HSE06@PBE gives SiGe3O8 (space group C2) a theoretical smallest direct gap of 5.479 eV.
DFT (PBEsol) predicts that cubic lead hafnate (space group Pm-3m) has a theoretical smallest direct gap of 2.349 eV. In the lab, PbHfO3 (perovskite, Pbam) shows a band gap of 3.4 eV (optical measurement).
GFN1-xTB (tight binding) predicts that SnGe2Si (space group Cm) (Cm order with 50% unlike pairs) has an energy relative to the Cm order with 62% unlike pairs of 26.92 meV/atom.
PET-OMat-S (machine-learned potential) gives In2B2N3P (space group P3m1) (remark: doubtful: it includes the strain energy of another functional's geometry) a formation energy of 0.32 eV per atom.